{"compound": "RhCo2", "space_group": "C2/m", "system": "-3% uniaxial strain along [010]", "method": "DFT (PBEsol)", "cell volume per atom [Å³ per atom]": 11.4}
{"compound": "Ga3PAs2", "space_group": "P3m1", "method": "r2SCAN meta-GGA", "cell volume per atom [Å³ per atom]": 21.9}
{"compound": "α-cristobalite GeO2", "space_group": "P41212", "system": "-1.6% biaxial strain in the (001) plane", "measured": "unstrained GeO2 (P42/mnm): volume 9.20 Å³/atom (diffraction)", "method": "DFT-LDA", "cell volume per atom [Å³ per atom]": 12.7}
{"compound": "In2Ga2P3As", "space_group": "Pmm2", "method": "DFT-LDA", "cell volume per atom [Å³ per atom]": 22.8}
{"compound": "ScGaO3", "space_group": "Cm", "system": "-2.4% biaxial strain in the (010) plane", "method": "CHGNet 0.3.0 (machine-learned potential)", "cell volume per atom [Å³ per atom]": 11.3}
{"compound": "Sn2Ge2SSe3", "space_group": "Pm", "system": "+1.6% biaxial strain in the (001) plane", "method": "rev-vdW-DF2", "cell volume per atom [Å³ per atom]": 25.4}
{"compound": "Ni3Ru4", "space_group": "I4/mmm", "method": "DFT (PBEsol)", "cell volume per atom [Å³ per atom]": 12.2}
{"compound": "cubic PbHfO3", "measured": "PbHfO3 (Pbam): volume 14.12 Å³/atom (diffraction)", "method": "DFT (PBEsol)", "cell volume per atom [Å³ per atom]": 14.0}
{"compound": "Sc2AgTiN4", "space_group": "P-6m2", "method": "DFT (PBEsol)", "cell volume per atom [Å³ per atom]": 12.7}
{"compound": "C14 Laves phase ZrCr2", "measured": "volume 15.54 Å³/atom (diffraction)", "method": "DFT (PBEsol)", "cell volume per atom [Å³ per atom]": 14.6}
{"compound": "PtPdNi2Si4", "space_group": "Pm", "system": "+0.8% biaxial strain in the (001) plane", "method": "DFT (PBEsol)", "cell volume per atom [Å³ per atom]": 13.5}
{"compound": "GeSi7C8", "space_group": "P3m1", "method": "r2SCAN meta-GGA", "cell volume per atom [Å³ per atom]": 10.5}
{"compound": "Nb3W3Co6Pt", "space_group": "Cm", "method": "DFT (PBEsol)", "cell volume per atom [Å³ per atom]": 13.3}
{"compound": "ordered InP0.2As0.8", "space_group": "R3m", "method": "PET-MAD-S 1.6 (machine-learned potential)", "cell volume per atom [Å³ per atom]": 27.8}
{"compound": "Mg4Sn2SiGeN8", "space_group": "P1", "method": "DFT (PBEsol)", "cell volume per atom [Å³ per atom]": 12.5}
{"compound": "Ba2SnPbO6", "space_group": "Fm-3m", "system": "-1% biaxial strain in the (001) plane", "method": "PET-MAD-S 1.6+D3(BJ) (machine-learned potential)", "cell volume per atom [Å³ per atom]": 14.7}